Simulation summary

| Compound | Symmetry | System | experiment | Functional | Remark | Result |
|---|---|---|---|---|---|---|
| Ge3Si2C | P3m1, #156 | neutral interstitial O atom, supercell of 24 atoms | - | DFT (LDA) | - | density of states within about 0.4 eV of the Fermi level 0.104 states/eV per atom |
| TiNbRu2 | P4/mmm | (110) surface, 4.3 Å film | - | PW91 | doubtful: it includes the strain energy of another functional's geometry | surface energy 2.08 J/m2 |
| Nb2SiC | P4/mmm, #123 | - | - | DFT-PBEsol | doubtful: it includes the strain energy of another functional's geometry | energy of mixing from NbC and NbSi in the Fm-3m structure 421.9 meV/atom |
| sulvanite VCu3S4 | - | - | - | BLYP | - | hole mass (harmonic mean over directions) 0.841 m_e |
| Sb4S3Se3 | Pmc21, #26 | two-dimensional crystal, 2-layer slab | Sb4S3Se3 (alloy, Pnma): band gap = 1.33 eV (nanostructure, optical absorption) | HSE06@PBE | - | calculated smallest direct gap 1.514 eV |
| Zr4HfO10 | I4/m, #87 | - | - | DFT (LDA) | doubtful: it includes the strain energy of another functional's geometry | formation energy -3.85 eV/atom |
| thenardite (Na2SO4) | Fddd | (010) surface, 9.5 Å film | - | DFT (LDA) | - | calculated band gap 4.72 eV |
| AlBNP | Cm, #8 | (010)-oriented surface, film 7.7 angstroms in thickness | - | DFT-PBEsol | - | electron affinity 4.15 eV |
| Si3CGe2 | Cm, #8 | substitutional B on the C site (site 2 of 2), 8.33% B-doped | - | DFT (r2SCAN) | - | density of states within about 0.4 eV of the Fermi level 0.081 states/eV per atom |
| VHfS4 | P2/c, #13 | two-dimensional crystal, layer number N = 1 | - | r²SCAN+rVV10 | - | density of states within about 0.2 eV of the Fermi level 0.326 states/eV per atom; spin polarisation near the Fermi level 95.52 %; largest spin moment on one atom 1.197 μB |
| LaKC2O6 | Pmn21, #31 | (100)-oriented surface, film 5.1 angstroms in thickness | - | DFT-PBEsol | - | electron affinity 2.27 eV |
| MgHg2S2Se | I-4m2, #119 | (100)-oriented surface, film 8.4 angstroms in thickness | - | revPBE+D3(BJ) | - | calculated band gap 1.15 eV |
| HfNb3O8 | Immm, #71 | substitutional N on the O site (site 3 of 5), substitution level 1/16 | - | DFT-PBEsol | - | substitution energy 2.81 eV |
| cobalt | - | (0001)-oriented film, ca. 12 Å thick, outermost cobalt exchanged for iridium | - | DFT-PBE | - | mean distance to the nearest neighbour 2.472 Å; height between the outermost atoms 10.35 Å; distance from a replaced site to the nearest atom of the rest of the film 2.603 Å |
| rock-salt titanium carbide | Fm-3m, #225 | (001)-oriented surface, film 8.6 angstroms in thickness | TiC (Fm-3m): mean surface energy = 1.19 J/m² (polycrystal) | r²SCAN+rVV10 | doubtful: it includes the strain energy of another functional's geometry | surface energy 2.11 J/m2 |
| ferroelectric lithium tantalate | R3c, #161 | - | a = 5.148, c = 13.767 Å (single crystal, single-crystal XRD), density = 7.35 g/cm³ (powder, 293 K) | DFT-PBEsol | - | lattice constant a 5.144 Å; lattice constant c 13.78 Å; density 7.442 g/cm³; mean distance to the nearest neighbour 1.945 Å; mean distance from Li to its 6 nearest neighbours 2.162 Å |
| Ni2CoRuSi8 | Cmmm, #65 | substitutional Ag on the Ni site, substitution level 1/4 | - | DFT (r2SCAN) | doubtful: it includes the strain energy of another functional's geometry | substitution energy 3.11 eV |
| zinc-blende ZnSe | F-43m | Au substituting for Zn, 1 in 16 | - | DFT-PBE | - | substitution energy 2.19 eV |
| Sc4YN5 | C2/m, #12 | (100)-oriented surface, film 18.8 angstroms in thickness | - | hybrid DFT (HSE06) | - | calculated band gap 1.13 eV |
| InLuO3 | R-3, #148 | (10-11)-oriented surface, film 9.2 angstroms in thickness | - | DFT (r2SCAN) | - | mean distance to the nearest neighbour 2.103 Å; distance between the film's outermost nuclei 8.612 Å; shortest distance between two atoms 2.030 Å |
| Ga2In6Se5S3 | Pm, #6 | substitutional Br on the Se site (site 1 of 5), 10% Br-doped | - | revPBE+D3(BJ) | doubtful: the moment doesn't fit the electron count, so bands are partly filled on this k-mesh | net spin moment of the cell 0.556 μB; largest spin moment on one atom 0.154 μB |
| L10 NiZn | P4/mmm | (110) surface, 3.8 Å film | - | DFT-PBE | - | work function 4.39 eV |
| Si3GeSn2 | P3m1, #156 | (11-20)-oriented surface, H-terminated 4.2 Å slab | - | revPBE | doubtful: it includes the strain energy of another functional's geometry | surface energy relative to the bulk and H2 molecules 0.192 J/m² |
| Al4NiPt3 | R3, #146 | substitutional Zn on the Ni site, substitution level 1/4 | - | MACE-MPA-0 (machine-learned potential) | - | substitution energy 1.03 eV |
| GaF3 | R-3c | Cd substituting for Ga, 1 in 8 | - | DFT (r2SCAN) | - | net spin moment of the cell 1 μB; largest spin moment on one atom 0.196 μB |
| Al4AgCo2Ru | R-3m, #166 | - | - | PW91 | - | density of states within about 0.4 eV of the Fermi level 0.481 states/eV per atom; spin polarisation near the Fermi level -10.33 %; largest spin moment on one atom 0.540 μB |
| stannite SnHgCu2S4 | - | neutral S-on-Sn antisite, 32-atom cell, μi = μi(pure element) | - | SCAN | doubtful: it includes the strain energy of another functional's geometry | formation energy 3.14 eV |
| Pt3SSe5 | R3 | sheet, 1 layer | - | DFT (LDA) | doubtful | electron affinity 4.69 eV |
| NbTaN | P3m1, #156 | substitutional vanadium on the Ta site, substitution level 1/9 | - | PET-OMat-S (machine-learned potential) | - | substitution energy 0.04 eV |
| CoMnLi2As2 | P-4m2, #115 | (001)-oriented surface, film 18.7 angstroms in thickness | - | DFT (r2SCAN) | - | calculated band gap 0.00 eV |
| SnTiSrBaO6 | Pmmm, #47 | - | - | rigid-ion Morse (force field) | - | elastic Debye temperature 538.3 K |
| rock-salt lutetium bismuthide | - | - | - | optB86b-vdW | doubtful: it includes the strain energy of another functional's geometry | formation energy -0.73 eV/atom |